Calculated properties

Crystal & Space group & Theory & Formation energy [eV atom⁻¹] & experiment \\
\hline
LiTl & Pm-3m & r2SCAN & -0.25 & formation enthalpy = -53.6 kJ/mol (β-brass type, 298 K) \\
Be$_2$CaP$_2$ & #164 & r2SCAN & -0.86 & - \\
RhMo$_5$V$_6$ & #71 & r2SCAN & -0.22 & - \\
AgSbTe & Pnma & r2SCAN+rVV10 & -0.01 & - \\
H$_5$IO$_6$ & #14 & r2SCAN+rVV10 & -0.73 & formation enthalpy = -762 kJ/mol, or -0.658 eV/atom (monoclinic) \\
Hf2TiC3 & Immm & r2SCAN & -1.00 & - \\
Tl$_2$TeBr$_4$ & #139 & r2SCAN+rVV10 & -0.66 & - \\
VGa$_3$O$_7$ & #160 & r2SCAN+U & -2.20 & - \\
MgZnSeS & P3m1 & r2SCAN+rVV10 & -1.22 & - \\
AlCuOSe & #129 & r2SCAN & -1.22 & - \\
U2N2S & P-3m1 & r2SCAN & -1.89 & - \\
beta-BiF$_3$ & - & r2SCAN & -2.61 & formation enthalpy = -899.6 kJ/mol (solution calorimetry) \\
InZnAgTe$_3$ & #20 & r2SCAN+rVV10 & -0.39 & - \\
Ag$_3$SbO$_4$ & #91 & r2SCAN+rVV10 & -0.81 & - \\
Ga$_3$ZrY & #63 & r2SCAN & -0.73 & - \\
Sr2FeH6 & Fm-3m & r2SCAN & -0.58 & - \\